Within HSE06 hybrid DFT, Cu2ZnSiSe4 (Pmn21) is found to have a theoretical density of 5.171 g cm⁻³, an avg. NN distance rNN of 2.344 Å, a unit-cell parameter a of 7.776 Å, a cell length b of 6.834 Å, a lattice parameter c of 6.484 Å and a mean interatomic distance between selenium and its 4 nearest neighbouring atoms of 2.413 Å. In the lab, it shows a density of 5.22 g/cm³ (orthorhombic wurtz-stannite, observed) and a = 7.83, b = 6.737, c = 6.449 Å (295 K, X-ray powder diffraction, on the paper's own axes). Within r2SCAN meta-GGA, SrCu2Se2 (No. 164) is found to have an electron band mass of 0.13 m_e. ordered RbGaSi0.5Ge0.5 (No. 187) (+3% (0001) biaxial strain) was studied in DFT (PBEsol) (remark: without LO-TO splitting), where its highest optical phonon frequency at Γ equals 301 cm⁻¹. SrCaZrPbO6 (R3) (-1.6% uniaxial strain along [1-100]) was studied in HSE06 hybrid DFT, where its calculated E_gap equals 3.9 eV. Within HSEsol, NiAg2 (No. 139) is found to have an electronic density of states near the Fermi level (within about 0.2 eV) of 0.394 states/eV per atom and a ⟨vF⟩ of 7.131 10⁵ m/s. Within HSE12s, NiCu2Sn2 (No. 187) is found to have an electronic density of states near the Fermi level (within about 0.2 eV) of 0.195 states/eV per atom. NbAl2 (No. 191) was studied in vdW-DF-cx, where its electronic density of states near the Fermi level (within about 0.4 eV) equals 0.644 states/eV per atom. Within DFT (PBEsol), Fr4ZnP2 (No. 166) is found to have a B0 of 15 GPa. Within GFN1-xTB (tight binding), 27R-SiC (+2% uniaxial deformation along [0001], cell otherwise fixed) is found to have a ΔE vs. the undeformed cell of 6.189 meV/atom and a longitudinal stress in uniaxial tension (+) or compression (−) of 8.640 GPa. Sb3AsNb4O16 (No. 1) was studied in DFT-LDA (remark: doubtful: it includes the strain energy of another functional's geometry), where its ΔHf equals -2.4 eV per atom. Sr2PbS4 (No. 11) was studied in r2SCAN meta-GGA, where its cell volume per atom equals 28 Å³/atom. SnTiO3 (No. 11) was studied in PET-MAD-S 1.6 (machine-learned potential), where its B0 equals 35 GPa. In experiments on SnTiO3 (R-3), the bulk modulus is 23 GPa (synchrotron powder diffraction in a diamond anvil cell to 19 GPa). Within HISS+SOC, PbHg2ZnTe4 (P-4m2) is found to have a calculated direct band gap of 1.202 eV and a hole eff. mass (directional harmonic avg.) of 0.584 m_e. TiSn2S4Se2 (No. 164) was studied in rVV10 (remark: doubtful: the gap is so narrow that the bands may be inverted), where its electron band mass equals 0.78 m_e. ordered Sc0.5Al0.5N (No. 166) (5 GPa) was studied in mBJ, where its calculated direct band gap equals 3.407 eV. Within DFT (PBEsol), BC8 Si (-0.8% (001) biaxial strain) is found to have a cell volume per atom of 18 Å³/atom. In experiments on unstrained Si (Ia-3), the volume is 18.26 Å³/atom (diffraction). Within r2SCAN meta-GGA, Sc2S3 (C2/m) is found to have a B0 of 62 GPa. AgCd2AlSe4 (I-42m) was studied in DFT-LDA, where its electron band mass equals 0.08 m_e. Within DFT (PBEsol), Ti2GaB3 (Imm2) is found to have a polycrystalline transverse sound velocity of 5.394 km s⁻¹ and a θD from elastic constants of 816.7 K. ZnCd2Al3Bi3Se3 (No. 8) was studied in DFT (PBEsol), where its Hill shear modulus equals 20.30 GPa, its Hill-averaged Young's modulus equals 53.20 GPa, its Poisson's ratio from the Hill-averaged bulk and shear moduli equals 0.310, its longitudinal sound velocity vl (polycrystalline) equals 3.534 km s⁻¹, its polycrystalline transverse sound velocity equals 1.854 km s⁻¹ and its θD from elastic constants equals 201.1 K. LaSc2Zn (No. 123) was studied in DFT (PBEsol), where its cell volume per atom equals 23 Å³/atom. Within DFT (PBEsol), wurtzite InAs (P63mc) (+1.6% uniaxial strain along [0001]) is found to have a calculated E_gap of 0.0 eV. Experimentally, InAs (wurtzite, P63mc) has a band gap of 0.44 eV (nanostructure, 300 K, polarized photocurrent spectroscopy). MgYAlSn2 (P3m1) was studied in HSE06 hybrid DFT, where its lowest optical phonon frequency at Γ (imaginary shown as negative) equals 77.60 cm⁻¹. Within HSE06 hybrid DFT, YAlSn (No. 187) is found to have an elastic stiffness c33 of 97.76 GPa, an elastic stiffness c44 of 47.28 GPa, a Poisson's ratio from the Hill-averaged bulk and shear moduli of 0.272, a longitudinal sound velocity vl (polycrystalline) of 4.642 km s⁻¹, a polycrystalline transverse sound velocity of 2.598 km s⁻¹ and a θD from elastic constants of 299.7 K. Cs2CaICl3 (No. 71) was studied in DFT-LDA (remark: doubtful: it includes the strain energy of another functional's geometry), where its mixing enthalpy with respect to I4/mmm Cs2CaI4 and I4/mmm Cs2CaCl4 equals 67.83 meV/atom. Ti2PtRhCu2Al2 (No. 115) was studied in SG4, where its cell volume per atom equals 14 Å³/atom. FeSeS (No. 31) (shear strain of +0.75% between the [010] and [001] directions) was studied in SOGGA, where its ΔE vs. the undeformed cell equals 0.373 meV/atom and its stress in shear equals 1.126 GPa. BaCu2GeSe4 (No. 23) (biaxially strained by +1.5% in the (001) plane, cell otherwise fixed) was studied in r2SCAN meta-GGA, where its avg. NN distance rNN equals 2.458 Å, its shortest Ge–X distance (X in the first shell) equals 2.389 Å and its longest Ge bond length in the first coordination shell equals 2.389 Å. Zr2VC2N (P-3m1) was studied in PET-OMAD-S (machine-learned potential), where its B0 equals 252 GPa. Within OFR2, Mg3AlGaS6 (No. 160) is found to have a cell volume per atom of 21 Å³/atom. Within r2SCAN meta-GGA, Zr4Co4ZnAg (No. 12) is found to have a mean interatomic distance between silver and its 4 nearest neighbouring atoms of 2.612 Å and a mean interatomic distance between zinc and its 4 nearest neighbouring atoms of 2.488 Å. Lu2B (Fm-3m) was studied in DFT (PBEsol) (remark: without LO-TO splitting), where its highest optical phonon frequency at Γ equals 368 cm⁻¹.